ZnPb2I6 (space group Pm, No. 6) was studied in HSE06, where its theoretical band gap equals 2.94 eV.
Within HSE06, PtSiS (space group Pmn2_1, No. 31) is found to have a theoretical band gap of 1.07 eV.
Ga4As3P (space group P-43m) was studied in HSE06, where its theoretical band gap equals 1.76 eV. In experiments on Ga4As3P (alloy, F-43m), the band gap is 1.72 eV (film, photoluminescence).
BeCuPt (space group Cmcm, No. 63) was studied in r2SCAN, where its theoretical band gap equals 0.00 eV.
MgLiF3 (space group R3c, No. 161) was studied in r2SCAN, where its theoretical band gap equals 8.75 eV.
AlN2H6Br3 (space group C2/m, No. 12) was studied in HSE06+D3, where its theoretical band gap equals 4.79 eV.
calcium scandium oxide (space group Fd-3m, No. 227) was studied in an optimally tuned hybrid, where its theoretical band gap equals 6.54 eV.
Within r2SCAN, PoTe (space group P-3m1, No. 164) is found to have a theoretical band gap of 0.00 eV.